First-principles data

| crystal | space group | case | method | remark | result | measured |
|---|---|---|---|---|---|---|
| LiLuC2O6 | R-3 | Zn substituting for Li, 1 in 4 | r²SCAN+D4 | doubtful | net spin magnetic moment per cell 0.407 μ_B; maximum local spin moment 0.019 μ_B | - |
| monoclinic Mn2Ba2As2O | C2/m | - | LDA+U | - | maximum local spin moment 4.464 μ_B | - |
| orthorhombic Zn4Eu2SiGe3 | Amm2 | - | PBEsol+D3(BJ)+U | - | DOS within ~0.4 eV of EF 0.311 states/eV per atom; spin polarization near the Fermi level 11.12 %; maximum local spin moment 6.729 μ_B | - |
| Al2BP3 | Cm | Cd substituting for Al (site 1 of 4), 1 in 24 | rev-vdW-DF2 | - | calculated widest band gap in the vicinity of the Fermi level 0.832 eV; calculated energy separation between the highest filled and lowest empty states 0.000 eV | - |
| monoclinic PbMgBr4 | P2/m | ultrathin sheet, 2 monolayers | rVV10 | - | cleavage energy Ecl 0.2 J/m2 | - |
| orthorhombic ZrCaO3 | Pnma | C_O defect (3-fold site), 1 in every 24 substituted | OFR2 | - | net spin magnetic moment per cell 2 μ_B; maximum local spin moment 0.771 μ_B | - |
| cubic HgFr2F6 | Fm-3m | V_Fr^0 defect, 36 atoms/cell | r2SCAN meta-GGA | - | avg. 1NN radial relaxation around the defect (+ outward, − inward) 0.123 Å; max. displacement of host atoms 0.132 Å | - |
| trigonal SnSi3C2Ge2 | P3m1 | V_Sn^0 defect (site 2 of 2), 48 atoms/cell | rev-vdW-DF2 | - | DOS within ~0.4 eV of EF 0.166 states/eV per atom | - |
| tetragonal Ag2Pt3 | I4/mmm | - | MACE-MPA-0 (machine-learned potential) | without LO-TO splitting | ω_max(Γ) 156 cm⁻¹ | - |
| hexagonal Rh6ScAs4 | P-6m2 | V_As^0 defect (6-fold site), 33-site supercell, all Δμ = 0 relative to the elemental phases | SCAN | doubtful: it includes the strain energy of another functional's geometry | E_form 2.7 eV | - |
| orthorhombic GaSF | Pnnm | ultrathin sheet, 4 monolayers | HISS | doubtful | hole effective mass (harmonic mean over directions) 5.378 m₀ | - |
| tetragonal Sn7C | P-4m2 | - | DFT (PBEsol) | - | volume 29 Å³ per atom | - |
| tetragonal CuPdNi2Mn2 | I4/mmm | - | MACE-MPA-0 (machine-learned potential) | - | heat of formation -0.1 eV per atom | - |
| (311) cubic CrMo surface | Fd-3m | 5.4 Å thick | r2SCAN meta-GGA | - | average nearest-neighbor distance 2.326 Å; film thickness measured between the outermost atomic centers 4.382 Å; shortest interatomic distance d_min 2.226 Å | - |
| (10-10) hexagonal In3PdRu2Sc3 surface | P-62m | 13.2 Å thick | r2SCAN meta-GGA | - | E_surf 1.4 J/m2 | - |
| trigonal InSiTe3 | P-31m | ultrathin sheet, 3 monolayers | HSE06+D3 | - | average nearest-neighbor distance 2.561 Å; distance between the outermost atomic planes 18.30 Å; mean interlayer d-spacing 7.264 Å | - |
| tetragonal V2Ti2N | P4/mmm | - | HISS | - | calculated energy gap 0.0 eV | - |
| tetragonal AgSrGe3 | I4mm | - | MS-B86bl | doubtful: it includes the strain energy of another functional's geometry | heat of formation -0.3 eV per atom | - |
| tetragonal ZnAuNi2 | P4/mmm | - | HISS | doubtful: the cell isn't fully relaxed | bulk modulus B 133 GPa | - |
| Co2Cu3Al2 | R3m | - | DFT (PBEsol) | - | magnetic moment per atom 0.4 Bohr magnetons per atom | - |
| monoclinic Hg3S2Se | Cc | Ga_Hg defect (site 1 of 3), 1 in every 18 substituted | r2SCAN meta-GGA | - | cell length a 7.351 Å; unit-cell parameter b 12.73 Å; unit-cell parameter c 7.348 Å; mean dopant–neighbour distance over the 4 closest atoms 2.354 Å; relative variation of the volume per atom -0.551 % | - |
| cubic Ta3Sr4NaO12 | Im-3m | - | HSE06 hybrid DFT | - | heat of formation -2.9 eV per atom | - |
| Ca3Pt7Al2 | C2/m | neutral Ca vacancy (20-fold site), 36-atom cell | r2SCAN meta-GGA | - | DOS within ~0.4 eV of EF 0.425 states/eV per atom | - |
| NiAs-type TiSe | P63/mmc | Te substituting for Se, 1 in 18 | HSE06 hybrid DFT | - | DOS within ~0.4 eV of EF 0.413 states/eV per atom | - |
| tetragonal In5CoLa | P4/mmm | Mn_Co defect, 1 in every 4 substituted | DFT (PBEsol) | - | energy of substitution 0.6 eV | - |
| hexagonal FeCN2 | P63/mmc | - | DFT (PBEsol) | not the ground state | cell length a 3.052 Å; unit-cell parameter c 9.664 Å; calculated density 4.084 g/cc; average nearest-neighbor distance 1.457 Å; shortest interatomic distance d_min 1.235 Å | a = 3.269, c = 9.401 Å (293 K, diffraction) |
| triclinic CdZnAs8 | P-1 | - | r2SCAN meta-GGA | - | mean nearest-neighbour (NN) distance of zinc for a coordination number of 6 2.741 Å | - |
| Pd3Ge4 | R-3m | Cd substituting for Pd (next to 7 Ge and 1 Pd), 1 in 12 | AM05 | doubtful: it includes the strain energy of another functional's geometry | energy of substitution 1.8 eV | - |
| trigonal MoNb2CN2 | P3m1 | - | TM | - | DOS within ~0.4 eV of EF 0.219 states/eV per atom | - |
| orthorhombic MoP2 | Cmc21 | Nb_Mo defect, 1 in every 12 substituted | HSE06 hybrid DFT | - | energy of substitution -0.3 eV | - |
| Mg2HgZnTe4 | P3m1 | - | r2SCAN meta-GGA | - | heat of formation -0.7 eV per atom | - |
| (100) monoclinic Zn2Zr4S surface | C2/m | 4.4 Å thick | vdW-DF3-opt2 | - | DOS within ~0.2 eV of EF 1.209 states/eV per atom | - |